{"formula": "tetragonal CaRbSb", "sg": "P4/nmm", "xc": "r2SCAN+rVV10", "computed band gap E_g [eV]": 2.07}
{"formula": "monoclinic Au3Cu2Zn4", "sg": "C2/m", "xc": "DFT (r2SCAN)", "computed band gap E_g [eV]": 0.00}
{"formula": "cubic Ac2O7Pa2", "sg": "Fd-3m", "xc": "DFT (r2SCAN)", "computed band gap E_g [eV]": 0.42}
{"formula": "Zintl phase NaTl", "xc": "DFT (r2SCAN)", "computed band gap E_g [eV]": 0.00}
{"formula": "orthorhombic AsTeZr", "sg": "Immm", "xc": "hybrid DFT (HSE06)", "computed band gap E_g [eV]": 0.00}
{"formula": "Au3InBiSb", "sg": "P21/m", "xc": "hybrid DFT (HSE06)", "computed band gap E_g [eV]": 0.00}
{"formula": "rhombohedral CrFe3Nb2", "sg": "R-3m", "xc": "DFT (r2SCAN)", "computed band gap E_g [eV]": 0.00}
{"formula": "C28H28CoN2O6", "sg": "P-1", "xc": "hybrid DFT (HSE06)", "computed band gap E_g [eV]": 2.87}
{"formula": "rhombohedral BaFPt", "sg": "R-3m", "xc": "hybrid DFT (HSE06)", "computed band gap E_g [eV]": 0.79}
{"formula": "orthorhombic Ge2KN3", "sg": "Cmc2_1", "xc": "hybrid DFT (HSE06)", "computed band gap E_g [eV]": 3.25}
{"formula": "cubic O3PbV", "xc": "hybrid DFT (HSE06)", "computed band gap E_g [eV]": 0.44}
{"formula": "C18H13NO", "sg": "C2/c", "xc": "hybrid DFT (HSE06)", "computed band gap E_g [eV]": 3.32}
{"formula": "trigonal Al2Cs2O7Sb2", "sg": "P-3m1", "xc": "GW (G0W0 from r2SCAN)", "computed band gap E_g [eV]": 5.99}
{"formula": "Rb2Ni3Se4", "sg": "Fddd", "xc": "hybrid DFT (HSE06)", "computed band gap E_g [eV]": 1.81}
{"formula": "orthorhombic Mg2Si", "sg": "Pnma", "xc": "hybrid DFT (HSE06)", "computed band gap E_g [eV]": 0.00, "observed": "Mg2Si (Fm-3m): band gap = 0.77 eV (extrapolated to 0 K)"}
{"formula": "Li2PuN2", "sg": "P-3m1", "xc": "hybrid DFT (HSE06)", "computed band gap E_g [eV]": 0.64}
{"formula": "K2BiPuSe4", "sg": "P2/m", "xc": "hybrid DFT (HSE06)", "computed band gap E_g [eV]": 1.90}
{"formula": "orthorhombic ordered CoBr1.5Cl0.5", "sg": "Pmm2", "xc": "hybrid DFT (HSE06)", "computed band gap E_g [eV]": 3.64}
{"formula": "triclinic C2N2S2Sn", "sg": "P-1", "xc": "hybrid DFT (HSE06)", "computed band gap E_g [eV]": 3.16, "observed": "optical gap = 3.37 eV (powder, diffuse reflectance)"}
{"formula": "YInGa2Br6", "sg": "R3", "xc": "hybrid DFT (HSE06)", "computed band gap E_g [eV]": 3.60}
{"formula": "double perovskite LiO6OsPr2", "xc": "hybrid DFT (HSE06)", "remark": "4f levels left out", "computed band gap E_g [eV]": 2.41}
{"formula": "monoclinic Ba2O7V2", "sg": "C2/m", "xc": "hybrid DFT (HSE06)", "computed band gap E_g [eV]": 4.88, "observed": "Ba2O7V2 (P-1): band gap = 3.09 eV (powder, UV-visible absorption edge)"}
{"formula": "thenardite (Na2SO4)", "sg": "Fddd", "xc": "hybrid DFT (HSE06)", "computed band gap E_g [eV]": 7.11}
{"formula": "orthorhombic Al4Mg2O18Si5", "sg": "Cccm", "xc": "hybrid DFT (HSE06)", "computed band gap E_g [eV]": 6.72}